{"formula": "Ba₃HfSn₂O₉", "sg": "P3̄m1, No. 164", "xc": "HSE", "computed direct band gap [eV]": 4.615}
{"formula": "FrRbTiCl₆", "sg": "F4̄3m, No. 216", "case": "in the unit cell of FrCsTiCl₆", "xc": "HSE", "computed direct band gap [eV]": 3.698}
{"formula": "Li₂YO₆I", "sg": "R3̄, No. 148", "case": "pressure: 4 GPa", "xc": "mBEEF", "computed direct band gap [eV]": 3.972}
{"formula": "AlBiSe", "sg": "P2₁/m, No. 11", "case": "+1.2% uniaxial deformation along [010]", "xc": "SCAN", "computed direct band gap [eV]": 0.852}
{"formula": "In₃Al₃PAs₅", "sg": "P3m1, No. 156", "xc": "GGA-PBEsol", "computed direct band gap [eV]": 0.644}
{"formula": "NaRbBi2S4", "sg": "C2", "xc": "HSE", "computed direct band gap [eV]": 2.392}
{"formula": "MoBr₆", "sg": "P3̄1m, No. 162", "xc": "HSE06+D3(BJ)", "computed direct band gap [eV]": 0.710}
{"formula": "CsLuO2", "sg": "P63/mmc", "xc": "PBEsol0", "computed direct band gap [eV]": 5.070}
{"formula": "ordered Mg₀.₄Hg₀.₂Zn₀.₄O", "sg": "R3m, No. 160", "case": "pressure: 3 GPa", "xc": "HSE", "computed direct band gap [eV]": 1.267}
{"formula": "GaAl4Sb3As2", "sg": "R3m", "xc": "HSE", "computed direct band gap [eV]": 0.599}
{"formula": "WSSe", "sg": "P6̄m2, No. 187", "case": "shear strain of +3.6% between the [11̄00] and [0001] directions", "lab value": "WSSe (alloy, P63/mmc): optical gap = 1.77 eV (1 layer, micro-photoluminescence peak)", "xc": "r2SCAN+rVV10", "computed direct band gap [eV]": 1.092}
{"formula": "ordered CaSe₀.₈Te₀.₂", "sg": "Immm, No. 71", "xc": "evGW@r2SCAN", "computed direct band gap [eV]": 3.920}
{"formula": "rock-salt NaBr", "sg": "Fm-3m", "lab value": "band gap = 7.1 eV", "xc": "MS2", "computed direct band gap [eV]": 4.981}
{"formula": "KCN", "sg": "Pmmn", "xc": "HLE17", "computed direct band gap [eV]": 6.583}
{"formula": "Sc₂O₃", "sg": "R3̄, No. 148", "lab value": "Sc2O3 (cubic, Ia-3): band gap = 6.0 eV", "xc": "r2SCAN-L", "computed direct band gap [eV]": 4.291}
{"formula": "CuGa₃As₂Se₂", "sg": "P4̄m2, No. 115", "xc": "SCAN0", "computed direct band gap [eV]": 1.868}
{"formula": "ordered AlP₀.₂₅As₀.₂₅Sb₀.₅", "sg": "Pmm2, No. 25", "xc": "HISS", "computed direct band gap [eV]": 1.838, "orientationally averaged effective hole mass (harmonic average) [m_e]": 0.264}
{"formula": "CsC₂O₂", "sg": "C2/m, No. 12", "xc": "AM05", "computed direct band gap [eV]": 2.729}
{"formula": "ordered PbSnSe₀.₅Te₁.₅", "sg": "R3m, No. 160", "xc": "PBEsol0", "computed direct band gap [eV]": 1.005}
{"formula": "PdTeO₃", "sg": "P2₁/m, No. 11", "case": "-1% (001) biaxial strain", "xc": "GW (G₀W₀@r2SCAN)", "computed direct band gap [eV]": 1.990}
{"formula": "ordered CuIn₀.₅Ga₀.₅O₂", "sg": "P2/m, No. 10", "xc": "r²SCAN", "computed direct band gap [eV]": 0.944}
{"formula": "LiNbOsSi", "sg": "F4̄3m, No. 216", "xc": "M11", "computed direct band gap [eV]": 6.335}
{"formula": "KLuO₂", "sg": "P6₃/mmc, No. 194", "case": "in the unit cell of KYO₂", "xc": "r2SCAN+D3(BJ)-ATM", "computed direct band gap [eV]": 4.013}
{"formula": "Li3YSb2", "sg": "P-3m1", "xc": "HSE", "computed direct band gap [eV]": 1.383}